DFT results

Task: estimate the r²SCAN result for PNO (space group P3₂).
Answer: lattice parameter along the a axis 4.713 Å, length of lattice vector c 5.229 Å, mass density 3.020 g/cm³ and mean NN distance 1.568 Å

Task: estimate the PBEsol result for SrAu₂Al₂ (space group I4/mmm).
Answer: e-ph resistivity at 300 K (I ∥ ab) 13.36 μΩ·cm, phonon-limited resistivity along the c axis at 300 K 25.98 μΩ·cm, e-ph coupling constant 0.526 and electron mean free path at 300 K 7.706 nm

Task: estimate the rVV10+SOC result for manganese gallium sulfide (space group P3̄m1) (remark: not the ground state).
Answer: magnetization M 0.70 μB/atom

Task: estimate the LDA result for Sn₃SbO₄F₃ (space group R3) (remark: doubtful: it includes the strain energy of another functional's geometry).
Answer: formation energy per atom -1.86 eV per atom

Task: estimate the sX-LDA result for In3Al2Sb5 (space group Imm2).
Answer: calculated smallest valence-to-conduction band gap at the same k-point 0.541 eV

Q: What does r2SCAN+D3(BJ) give for Fr₂RhF₅ (space group P4/mmm) (-3% biaxial strain in the (001) plane)?
A: The volume per atom is 21.7 Å3/atom.

Task: estimate the LDA result for Ta5W (space group P4/mmm).
Answer: volume per atom 16.9 Å3/atom

Q: What does r²SCAN give for Ga2Al2PSb2As (space group C2) (remark: doubtful)?
A: The static εr is 12.7.

Q: What does rVV10 give for OsHCl₆ (space group C2/m) (at 2 GPa) (remark: doubtful: differences from other cells or methods may come from unequal k-meshes, smearings or other settings)?
A: The highest spin magnetic moment among all atomic sites is 1.454 μB.

Task: estimate the rVV10 result for zirconium(IV) selenide (space group R3̄m) (on the lattice of ZrS2).
Answer: wavenumber of the lowest-lying optical phonon at the Brillouin zone centre (negative if imaginary) 29.04 1/cm

Q: What does r²SCAN give for Sr₄GeSeI₂ (space group P2/m)?
A: The calculated band gap Eg is 0.37 eV.

Q: What does optB86b-vdW give for NbZnCu4 (space group F-43m)?
A: The volume per atom is 13.2 Å3/atom.

Q: What does r²SCAN give for PbCdSn₂Se₄ (space group Pmmm) (+3.38% shear strain between [100] and [010])?
A: The wavenumber of the lowest-lying optical phonon at the Brillouin zone centre (negative if imaginary) is -52.20 1/cm.

Q: What does HSEsol give for LaCu₂Ni₃ (space group P6/mmm)?
A: The wavenumber of the lowest-lying optical phonon at the Brillouin zone centre (negative if imaginary) is 41.19 1/cm.

Task: estimate the LDA result for ScPtPdZn (space group I-4m2).
Answer: density of states within about 0.2 eV of the Fermi energy 0.367 states/eV per atom and average band velocity magnitude at EF 5.846 10⁵ m/s

As measured, unstrained SiS2 (bulk chain structure of edge-sharing tetrahedra, Ibam) has a highest zone-centre phonon of 630 cm⁻¹ (Raman).
Q: What does r²SCAN give for HP3-silicon(IV) sulfide (+3.38% shear strain between [110] and [001]) (remark: without LO-TO splitting)?
A: The ω_max(Γ) is 547 1/cm.

Task: estimate the PET-OMat-S (machine-learned potential) result for CsCl-type CoSi (space group Pm-3m) (-1.5% biaxial strain in the (001) plane).
Answer: wavenumber of the lowest-lying optical phonon at the Brillouin zone centre (negative if imaginary) 259.0 1/cm

Task: estimate the r²SCAN result for CuAu-ordered GaAlN2 (space group P-4m2) (at 5 GPa).
Answer: lattice parameter along the a axis 3.117 Å, length of lattice vector c 4.389 Å, mass density 4.858 g/cm³, mean NN distance 1.891 Å, shortest N nearest-neighbour distance 1.877 Å and maximum distance from N to its first-shell neighbors 1.936 Å

Task: estimate the PBEsol result for VWRhPt (space group Pmmm).
Answer: vt (polycrystal) 3.245 km/s and Debye temperature from elastic constants 445.0 K

Q: What does r2SCAN+SOC give for Ir₃Ru (space group P4/mmm)?
A: The density of states within about 0.2 eV of the Fermi energy is 0.888 states/eV per atom and the average band velocity magnitude at EF is 6.221 10⁵ m/s.

In experiments on unstrained BeTe (zinc blende, F-43m), the smallest direct gap is 4.1 eV (300 K, optical reflection).
Task: estimate the DD-RSH-CAM result for BeTe (space group F-43m) (+0.5% uniaxial strain along [001]).
Answer: calculated smallest valence-to-conduction band gap at the same k-point 4.641 eV

Q: What does HSE03+SOC give for ZrRu₃B (space group Pm3̄m) (on the lattice of TaRu3B)?
A: The density of states within about 0.2 eV of the Fermi energy is 0.314 states/eV per atom.

Q: What does PET-OMAD-S (machine-learned potential) give for Be5Se2Te3 (space group I-4m2)?
A: The volume per atom is 20.0 Å3/atom.

Q: What does BLYP+SOC give for L12 TiCo₃ (space group Pm3̄m)?
A: The density of states within about 0.2 eV of the Fermi energy is 1.248 states/eV per atom, the highest spin magnetic moment among all atomic sites is 1.026 μB and the largest absolute orbital contribution to an atom's magnetic moment is 0.056 μB.